First-principles data

Formula & Symmetry & Method & Remark & Result & measured \\
\hline
Mg4SnTe2 & P3m1 & r2SCAN meta-GGA & - & heat of formation -0.7 eV atom⁻¹ & - \\
rubidium hexafluoronickelate(IV) & #225 & DFT (PBE) & - & heat of formation -2.2 eV atom⁻¹ & - \\
CsAgO & I4/mmm & r²SCAN+rVV10 & - & cell volume per atom 26 Å³/atom & volume = 26.96 Å³/atom (diffraction) \\
HfLu$_{2}$CaO$_{4}$F$_{4}$ & #82 & r2SCAN meta-GGA & - & magnetization M 0.0 μB/atom & - \\
GaCuKO$_{3}$ & #15 & r2SCAN meta-GGA & - & calculated energy band gap 1.4 eV & - \\
Mg(OH)$_{2}$·H$_{2}$O & #7 & r²SCAN+rVV10 & - & magnetization M 0.0 μB/atom & - \\
BaFe2P4 & I4/mmm & r2SCAN meta-GGA & the magnetic order is undecided & site magnetic moment (max.) 1.47 μB; magnetisation μ$_{0M}$ 0.00 T; absolute spin polarisation at the Fermi level 0.0 %; energy gain of the FM state over the most stable alternative spin configuration -3 meV per magnetic atom & - \\
PbPtMg & #62 & r2SCAN meta-GGA & - & cell volume per atom 21 Å³/atom & - \\
Al$_{2}$Co$_{3}$BaO$_{7}$ & #8 & r²SCAN+U & - & site magnetic moment (max.) 2.60 μB; magnetisation μ$_{0M}$ 0.22 T; energy gain of the FM state over the most stable alternative spin configuration -35.3 meV per magnetic atom & - \\
CrFe$_{2}$CuS$_{5}$ & #11 & r2SCAN meta-GGA & - & heat of formation -0.7 eV atom⁻¹ & - \\
UPS & I4mm & r2SCAN meta-GGA & - & theoretical density 8.18 g/cm3; formation energy with respect to competing phases -68 meV/atom; cohesive energy of the solid 5.44 eV atom⁻¹; density of states at the Fermi level 0.46 per eV per atom & - \\
Mg$_{5}$N$_{2}$S$_{2}$ & #46 & r2SCAN meta-GGA & - & calculated E$_{g}$^dir 2.50 eV & - \\
Cr$_{9}$PtK$_{2}$S$_{16}$ & #2 & r2SCAN meta-GGA & - & theoretical density 3.96 g/cm3; cohesive energy of the solid 4.14 eV atom⁻¹ & - \\
Heusler Ni2VSn & Fm-3m & DFT (PBEsol) & - & site magnetic moment (max.) 0.84 μB; magnetisation μ$_{0M}$ 0.00 T; absolute spin polarisation at the Fermi level 0.0 %; energy gain of the FM state over the most stable alternative spin configuration -6 meV per magnetic atom & - \\
SrRbAs & #62 & r²SCAN+rVV10 & - & heat of formation -1.0 eV atom⁻¹ & - \\
Fe$_{17}$Ca$_{6}$O$_{32}$ & #8 & r²SCAN+U & - & cell volume per atom 12 Å³/atom & - \\